Calculated properties

HSE06 predicts that Cs6Fr2Te3Se in Fmm2 has a computed band gap of 2.40 eV.
r2SCAN gives CuRhAg4 in I422 (in the Mg4RhCu lattice) a computed band gap of 0.00 eV.
WC predicts that AlNi2Mo in P63/mmc has a computed band gap of 0.00 eV.
Measurements on Cu2SiS3 (Cc) find a band gap of 2.56 eV (powder). LDA predicts that Cu2SiS3 in Cmc21 has a computed band gap of 1.18 eV.
HSE06 predicts that Mg2Sr3BaP4 in Cm has a computed band gap of 1.90 eV.
r2SCAN predicts that Zn3AuCa in I4mm has a computed band gap of 0.00 eV.
Measurements on unstrained Si (4-layer polytype, P63/mmc) find a band gap of 1.2 eV (optical transmission). HSE06 predicts that hexagonal diamond Si in P63/mmc (+1.5% biaxial strain in the (0001) plane, other dimensions held) has a computed band gap of 1.00 eV.
PBEsol gives IrAgRb2Cl6 in I4/m a computed band gap of 0.93 eV.
HSE06 gives Ca2RbCsSb2 in P4mm a computed band gap of 2.12 eV.
HSE06 gives LuRb2SbTe4 in P2/m a computed band gap of 1.71 eV.
DD-RSH-CAM gives ScC3O6H3 in R3m (in the YC3O6H3 lattice) a computed band gap of 7.43 eV.
PBEsol+DMFT gives InPd2Gd in Immm (remark: 4f levels left out) a computed band gap of 0.00 eV.
HSE06 predicts that CsAlO2 in I41/amd has a computed band gap of 6.13 eV.
HSE06 predicts that GaTiB in P-6m2 has a computed band gap of 0.00 eV.
DSH+SOC predicts that AuPO4 in C2/c has a computed band gap of 5.32 eV.
vdW-DF2 predicts that ZnNiPt2 in Cmmm has a computed band gap of 0.00 eV.